First-principles data

AlBr₄Cu [P-42c, #112], Ge on the Al site, 1 in 4
functional: PBEsol
computed largest energy gap near the Fermi level: 1.827 eV
computed highest occupied to lowest unoccupied eigenvalue gap: 0.000 eV
experiment: undoped AlBr4Cu (P-42c): optical gap 4.39 eV (powder, diffuse reflectance onset)

LiPSr [P6₃/mmc, #194], neutral P vacancy defect, 24-atom cell
functional: DD-RSH-CAM
computed largest energy gap near the Fermi level: 1.050 eV
computed highest occupied to lowest unoccupied eigenvalue gap: 0.000 eV
net spin magnetisation per cell: 1 μ_B
maximum local spin moment: 0.027 μ_B

Cs2MgH4 [I4/mmm]
functional: GW (G0W0 from r2SCAN)
computed largest energy gap near the Fermi level: 5.119 eV
computed highest occupied to lowest unoccupied eigenvalue gap: 5.119 eV

AlN [F-43m]
functional: DD-RSH-CAM
computed largest energy gap near the Fermi level: 5.598 eV
computed highest occupied to lowest unoccupied eigenvalue gap: 5.598 eV
experiment: band gap 5.34 eV (zincblende)

ScNiF5 [C2/c], neutral He interstitial, 28-atom cell
functional: HSE06
remark: not the ground state
computed largest energy gap near the Fermi level: 6.055 eV
computed highest occupied to lowest unoccupied eigenvalue gap: 6.055 eV
net spin magnetisation per cell: 8 μ_B
maximum local spin moment: 1.801 μ_B

F₆MnTi [Fm-3m, #225], Cl on the F site, 1 in 24
functional: HSE06
computed largest energy gap near the Fermi level: 3.554 eV
computed highest occupied to lowest unoccupied eigenvalue gap: 3.554 eV
net spin magnetisation per cell: 20 μ_B
maximum local spin moment: 4.457 μ_B

MgMoO₆Sr₂ [P-1, #2], S on the O site (site 1 of 3), 1 in 24
functional: HSE06
remark: doubtful: the cell isn't fully relaxed
computed largest energy gap near the Fermi level: 3.030 eV
computed highest occupied to lowest unoccupied eigenvalue gap: 3.030 eV
experiment: undoped MgMoO6Sr2 (P-1): optical gap 2.7 eV (at room temperature, from the onset of optical absorption)

S₃Sb₂, neutral Sb vacancy defect (3-fold site) in a sheet, 30-atom cell
functional: PBEsol
remark: doubtful: the cell isn't fully relaxed
computed largest energy gap near the Fermi level: 0.799 eV
computed highest occupied to lowest unoccupied eigenvalue gap: 0.065 eV

CsI₄In₂K [P2/m, #10]
functional: DD-RSH-CAM
computed largest energy gap near the Fermi level: 3.842 eV
computed highest occupied to lowest unoccupied eigenvalue gap: 3.842 eV

spinel GeNi₂O₄, Se on the Ni site, 1 in 8
functional: CAM-B3LYP
computed largest energy gap near the Fermi level: 5.312 eV
computed highest occupied to lowest unoccupied eigenvalue gap: 5.312 eV
net spin magnetisation per cell: 14 μ_B
maximum local spin moment: 1.753 μ_B

metacinnabar (HgS), Na on the Hg site, 1 in 16
functional: HSE06
computed largest energy gap near the Fermi level: 0.627 eV
computed highest occupied to lowest unoccupied eigenvalue gap: 0.000 eV
experiment: HgS (F-43m): optical gap 0.54 eV (film, absorption edge from transmission and reflection)

BaO₃Zr [I4/mcm, #140]
functional: HISS
remark: doubtful
computed largest energy gap near the Fermi level: 5.551 eV
computed highest occupied to lowest unoccupied eigenvalue gap: 5.551 eV
experiment: BaO3Zr (cubic perovskite, Pm-3m): band gap 5.33 eV

AlGaIn₂Sb₄ [P-4m2, #115]
functional: HSEsol
computed largest energy gap near the Fermi level: 0.826 eV
computed highest occupied to lowest unoccupied eigenvalue gap: 0.826 eV

Ga7AlAs2Sb6 [Cm]
functional: HSE06
computed largest energy gap near the Fermi level: 0.877 eV
computed highest occupied to lowest unoccupied eigenvalue gap: 0.877 eV

ClMnS₂Sb [Pnma, #62], P on the S site (5-fold site), 1 in 16
functional: r2SCAN+rVV10
remark: not the ground state
computed largest energy gap near the Fermi level: 1.174 eV
computed highest occupied to lowest unoccupied eigenvalue gap: 0.000 eV

AsB₄PSb₂ [I-42m, #121]
functional: HSE06
computed largest energy gap near the Fermi level: 1.351 eV
computed highest occupied to lowest unoccupied eigenvalue gap: 1.351 eV